| Formula | Symmetry | System | Functional | Remark | Result | experiment |
|---|---|---|---|---|---|---|
| BaCdSb2 | P4/nmm | - | r²SCAN | - | volume 32.5 Å3/atom | - |
| chalcopyrite copper aluminum sulfide | - | (110) biaxial strain, ε = +2% | mTASK | - | theoretical Eg 3.02 eV | unstrained CuAlS2 (I-42d): band gap 3.6 eV (direct) |
| Ti4CoCu | P4/mmm | +1% biaxial strain in the (110) plane | r²SCAN | - | net magnetization 0.12 μB/atom | - |
| vanadium monoselenide | Cmcm | - | PBEsol | - | volume 16.7 Å3/atom | VSe (P63/mmc): volume 16.59 Å³/atom (diffraction) |
| zinc-blende MgSe | F-43m | +1.12% shear strain between [001] and [110] | HSE06+BSE | - | index of refraction n at a wavelength of 589 nm accounting for electron-hole attraction 2.459 | unstrained MgSe (rock salt, Fm-3m): refractive index 2.44 (at 589 nm) |
| Al2PbZrO6 | R3 | - | r²SCAN | - | me* 2.06 m₀ | - |
| TaW2N3 | R32 | at the lattice parameters of TaV2N3 | optB88-vdW | - | DOS near EF (about ±0.2 eV) 0.401 states/eV per atom | - |
| Zr5NbC5 | C2/m | uniaxially strained by +0.75% along [001] | PBEsol | - | DOS near EF (about ±0.4 eV) 0.334 states/eV per atom; strain energy 0.824 meV/atom; applied uniaxial stress (σ > 0 for tension) 2.614 GPa | - |
| NpB2Si | R-3m | - | LDA | - | net magnetization 0.83 μB/atom | - |
| Ni2In | Cmcm | - | PET-OMat-S (machine-learned potential) | - | Debye temperature ΘD from the average sound velocity 294.1 K | - |
| CaAg2SnS4 | I-42m | - | mBJ | - | hole effective mass (harmonic mean over directions) 0.886 m₀ | - |
| NaRuO3 | R-3c | - | WC | not the ground state | DOS near EF (about ±0.4 eV) 0.725 states/eV per atom; spin polarisation in the vicinity of the Fermi level 6.78 %; highest spin moment of any atom 0.380 μB | - |
| LaRu2FeO6 | R3 | (0001) biaxial strain, ε = -1.2% | PBEsol | - | net magnetization 0.30 μB/atom | - |
| Y7LuC3N | R3m | at 4.5 GPa | r²SCAN | - | DOS near EF (about ±0.4 eV) 0.662 states/eV per atom | - |
| GaAlPAs | Pmm2 | +0.75% biaxial strain in the (100) plane | PBEsol | - | maximum first-shell Ga–neighbour separation r_max 2.450 Å; out-of-plane strain normal to (100) -0.430 % | - |
| Pb2HgSnTeSe3 | Pm | pressurized to 3 GPa | PET-MAD-S 1.6 (machine-learned potential) | - | volume 27.3 Å3/atom | - |